Calculated properties

According to DFT (PBEsol), FePt in R-3m has a unit-cell edge length a of 2.690 Å, a length of lattice vector c of 12.95 Å, a calculated density of 15.40 g cm⁻³, an average distance from each atom to its closest neighbor of 2.659 Å and a minimum nearest-neighbour distance of 2.659 Å. In experiments on FePt (tetraferroplatinum, P4/mmm), the density is 15.07 g/cm³.
According to r2SCAN meta-GGA, Ga substituting for Hg in HgZnS2 in P63mc (1 in 8) has a unit-cell edge length a of 3.962 Å, a length of lattice vector c of 13.24 Å, an average distance from the dopant site to its 4 nearest neighbors of 2.321 Å and a volume change per atom of -0.418 %.
According to DFT (PBEsol), an aluminum dopant on a nickel site (site 2 of 5) in Fe3CoNi8 in Pmmm (6.25% Al-doped) has a unit-cell edge length a of 3.501 Å, a lattice parameter b of 3.546 Å, a length of lattice vector c of 10.34 Å, an average distance from the dopant site to its 12 nearest neighbors of 2.487 Å and a volume change per atom of 1.154 %.
According to DFT (PBEsol), a nickel dopant on a copper site (next to 2 Co and 10 Cu) in CoCu4 in C2/m (12.5% Ni-doped) has a unit-cell edge length a of 8.309 Å, a lattice parameter b of 2.469 Å, a length of lattice vector c of 6.133 Å, an average distance from the dopant site to its 12 nearest neighbors of 2.495 Å and a volume change per atom of -0.900 %.
At the DFT (PBEsol) level, anti-NiAs-type NbN shows a unit-cell edge length a of 2.957 Å and a length of lattice vector c of 5.504 Å. Measurements on NbN (P63/mmc) find a = 2.968, c = 5.535 Å (δ (NbN II), hexagonal, X-ray powder diffraction).
According to r2SCAN meta-GGA, In3AlN4 in Pm has a unit-cell edge length a of 5.556 Å, a lattice parameter b of 3.418 Å and a length of lattice vector c of 5.973 Å.
At the DFT (PBE) level, an oxygen dopant on a carbon site (next to 3 Nb and 2 Ta) in TaNbC2 in P-6m2 (25% O-doped) shows a unit-cell edge length a of 3.711 Å, a length of lattice vector c of 4.410 Å, an average distance from the dopant site to its 5 nearest neighbors of 2.186 Å and a volume change per atom of -0.417 %.
At the DFT (PBE) level, Zr3Te2S in R32 shows a unit-cell edge length a of 6.402 Å, a length of lattice vector c of 11.27 Å, a calculated density of 6.983 g cm⁻³, an average distance from each atom to its closest neighbor of 2.816 Å and a minimum nearest-neighbour distance of 2.795 Å.
At the DFT (PBEsol) level, a silicon dopant on a phosphorus site (site 3 of 4) in GaAlAsP in Pm (substituted fraction x = 1/12) shows a unit-cell edge length a of 6.462 Å, a lattice parameter b of 11.79 Å, a length of lattice vector c of 6.789 Å, an average distance from the dopant site to its 4 nearest neighbors of 2.387 Å and a volume change per atom of 0.393 %.
At the DFT (PBEsol) level, IrCo3Ni2 in P-3m1 shows a unit-cell edge length a of 2.542 Å, a length of lattice vector c of 12.12 Å, a calculated density of 11.91 g cm⁻³, an average distance from each atom to its closest neighbor of 2.464 Å and a minimum nearest-neighbour distance of 2.443 Å.
At the DFT (PBEsol) level, CrSi2-type HfSn2 shows a unit-cell edge length a of 5.467 Å, a length of lattice vector c of 7.581 Å, a calculated density of 10.56 g cm⁻³, an average distance from each atom to its closest neighbor of 2.977 Å and a minimum nearest-neighbour distance of 2.977 Å. In the lab, it shows a = 5.487, c = 7.625 Å.
At the DFT (PBEsol) level, zinc-blende GaAs in F-43m shows a unit-cell edge length a of 5.690 Å, a calculated density of 5.216 g cm⁻³, an average distance from each atom to its closest neighbor of 2.464 Å and a minimum nearest-neighbour distance of 2.464 Å. Experimentally, it has a = 5.651 Å (zincblende) and a density of 5.32 g/cm³ (zincblende, 300 K).
At the PBE+D3(BJ) level, a phosphorus dopant on a selenium site (next to 3 Ga) in InGaSe2 in P63mc (6.25% P doping, -1.5% biaxial strain in the (0001) plane) shows a unit-cell edge length a of 3.831 Å, a length of lattice vector c of 16.26 Å, an average distance from the dopant site to its 3 nearest neighbors of 2.343 Å and a volume change per atom of -1.474 %.
At the DFT (PBEsol) level, TiRhCoAl in P4mm shows a unit-cell edge length a of 2.998 Å and a length of lattice vector c of 5.760 Å.
According to DFT (PBE), a nitrogen dopant on an oxygen site (next to 1 Ge and 2 Sn) in SnGeO4 in Cmmm (substituted fraction x = 1/16) has a unit-cell edge length a of 6.546 Å, a lattice parameter b of 6.665 Å, a length of lattice vector c of 3.097 Å, an average distance from the dopant site to its 3 nearest neighbors of 2.033 Å and a volume change per atom of 0.919 %.
According to DFT (PBEsol), Pt4GeSi3 in Pm has a unit-cell edge length a of 5.629 Å, a lattice parameter b of 3.623 Å and a length of lattice vector c of 5.972 Å.